First-principles data

wurtzite ZnTe (P63mc) | PBEsol | mean atomic volume: 27.9 Å^3/atom; vs experimental value: volume = 27.59 Å³/atom (diffraction)
Mn₂AlSb (#4), uniaxially strained by +2% along [001] | MACE-MPA-0 (machine-learned potential) | mean atomic volume: 15.4 Å^3/atom
Sn₂Si₃Ge₅ (#160), -2.25% equibiaxial strain in (112̄0) | PBE | mean atomic volume: 24.2 Å^3/atom
InGa₂PBi₂ (#119), uniaxially strained by +2% along [100] | SevenNet-0 (machine-learned potential) | mean atomic volume: 30.3 Å^3/atom
Fe₇Pt₈Mn (#65) | SevenNet-0 (machine-learned potential) | mean atomic volume: 14.0 Å^3/atom
β-tin silicon (#141) | PBEsol | mean atomic volume: 15.1 Å^3/atom; vs experimental value: Si (Fd-3m): volume = 20.02 Å³/atom (300 K, diffraction)
Lu₂ZnS₄ (#227) | PBEsol+D3(BJ) | mean atomic volume: 21.4 Å^3/atom
Li₂CoNiO₄ (#164) | SevenNet-0 (machine-learned potential) | mean atomic volume: 8.8 Å^3/atom
Zn₅SeTe₄ (#160) | LDA | mean atomic volume: 25.9 Å^3/atom
LaGeAlTiO6 (F-43m) | SevenNet-0 (machine-learned potential) | mean atomic volume: 11.3 Å^3/atom
TaSbO₅ (#107), P = 4.5 GPa | SevenNet-0 (machine-learned potential) | mean atomic volume: 18.1 Å^3/atom
Hg₃S₂Se (#156), P = 3 GPa | Stillinger-Weber (force field) | mean atomic volume: 24.9 Å^3/atom